DFT results

When PtPdCd (space group C2/m) (on the lattice of PtPdIn) is calculated with r²SCAN, the density of states N(E) averaged over approximately EF ± 0.2 eV is 0.523 states/eV per atom.
When tetragonal ordered Mg0.6Zn0.4Se (space group I-4m2) is calculated with vdW-DF-cx, the average electron effective mass is 0.15 m0.
When orthorhombic TiPSe (space group Immm) (cell parameters taken from ZrPSe) is calculated with HSE06, the theoretical Eg is 0.00 eV.
When tetragonal YZnSi (space group I41md) is calculated with SevenNet-l3i5 (machine-learned potential), the V/N is 19.9 Å3/atom.
When trigonal In4B2As3Sb3 (space group P3m1) is calculated with PBEsol, the elastic constant C44 is 20.36 GPa, the isotropic Poisson ratio (VRH) is 0.369, the Vickers hardness HV from an empirical formula is 2.309 GPa, the longitudinal sound speed in the polycrystalline material is 3.603 km/s, the transverse acoustic velocity vT in polycrystalline form is 1.641 km/s and the ΘD (elastic) is 185.6 K.
When monoclinic YIn2Sc3O6 (space group C2/m) is calculated with PBEsol, the density of states N(E) averaged over approximately EF ± 0.4 eV is 0.338 states/eV per atom, the G_Hill is 45.26 GPa, the Hill-averaged Young's modulus is 120.5 GPa, the highest zone-center phonon frequency of the computed cell is 607.4 cm⁻¹, the energy relative to the composition-weighted average of YScO2 and InScO2 in their R-3m forms is 24.34 meV/atom and the isotropic Poisson ratio (VRH) is 0.331.
We ran RPA@r2SCAN on B2 CdO and found that its ΔHf is -0.84 eV atom⁻¹. When CdO (fcc, Fm-3m) is measured, the formation enthalpy is -258.2 kJ/mol (298 K).
We ran r²SCAN on hexagonal CsTlY2Se4 (space group P-6m2) and found that its wavenumber of the lowest-lying optical phonon at the Brillouin zone centre (negative if imaginary) is 35.60 cm⁻¹, its average lattice thermal conductivity at 300 K is 1.596 W/(m K), its lattice thermal conductivity perpendicular to the c axis at 300 K is 2.005 W/(m K), its c-axis lattice thermal conductivity at 300 K is 0.779 W/(m K) and its isotropic average of the lattice thermal conductivity tensor at 300 K in the absence of isotopic disorder is 1.606 W/(m K).
When 3R-WS2 (biaxial ε∥ = +3%, (0001) plane) is calculated with rev-vdW-DF2 (remark: without LO-TO splitting), the highest phonon wavenumber at q = 0 (without LO–TO splitting) is 409 cm⁻¹. In the lab, WS2 (P63/mmc) shows a highest zone-centre phonon of 438 cm⁻¹ (at 300 K, by infrared reflectance, on a pressed pellet).
When orthorhombic MoIrAl (space group Imma) is calculated with r²SCAN, the ΔHf is -0.38 eV atom⁻¹.
When tetragonal CaAuMnSi2 (space group I-4m2) is calculated with HSE06, the ΔHf is -0.47 eV atom⁻¹.
We ran PBEsol on hexagonal RbZnSb (space group P-6m2) and found that its ΔHf is -0.36 eV atom⁻¹.
We ran PBEsol+DMFT on V2CSn MAX phase and found that its largest lasting magnetic moment of any d shell in the paramagnetic regime is 0.219 Bohr magnetons, its highest instantaneous on-site magnetic moment of the d electrons is 1.819 Bohr magnetons and its quasi-particle mass in units of the bare band mass is 1.261.
When hexagonal Pt5In (space group P-62m) (+1.6% equibiaxial strain in (0001), other strain components zero) is calculated with HSE06, the wavenumber of the lowest-lying optical phonon at the Brillouin zone centre (negative if imaginary) is 44.58 cm⁻¹.
When CsAgAlF6 (space group C2) (on the lattice of RbAgAlF6) is calculated with optB88-vdW, the density of states N(E) averaged over approximately EF ± 0.2 eV is 0.727 states/eV per atom.
We ran r²SCAN on tetragonal WNi2Al (space group P4/mmm) and found that its ab-plane ρ × λ is 5.745 10⁻¹⁶ Ω m² and its ρλ figure of merit for c-axis transport is 9.808 10⁻¹⁶ Ω m².
We ran PBEsol on tetragonal InO (space group I4/mmm) and found that its mass density is 5.973 g/cm3, its ⟨dNN⟩ is 2.196 Å, its a-axis lattice constant is 3.917 Å, its cell parameter along the c axis is 9.480 Å and its mean distance d_avg of the 3 nearest atoms from the In site is 2.196 Å.
We ran MACE-MPA-0 (machine-learned potential) on rhombohedral ScYO2 (space group R-3m) and found that its V/N is 16.1 Å3/atom.
When monoclinic MoTeSe (space group Cm) is calculated with r2SCAN+SOC, the direction-averaged hole mass mh (harmonic mean) is 1.192 m0.
We ran SevenNet-0 (machine-learned potential) on orthorhombic Ag3PdCu2Sn2 (space group Amm2) and found that its V/N is 17.2 Å3/atom.
When trigonal ordered Sc0.25Al0.75N (space group P3m1) (biaxial ε∥ = -1%, (0001) plane) is calculated with r²SCAN, the V/N is 11.2 Å3/atom.
We ran HISS on orthorhombic HfNbFe (space group Imma) (cell parameters taken from TaNbFe) and found that its theoretical Eg is 0.00 eV.
When NiAuPb2 (space group P-3m1) is calculated with PET-OMat-S (machine-learned potential), the V/N is 22.5 Å3/atom.
We ran PBEsol on tetragonal AuAlS2 (space group I-42d) (remark: doubtful) and found that its direction-averaged optical dielectric constant is 8.156 and its polarization-averaged long-wavelength refractive index is 2.856.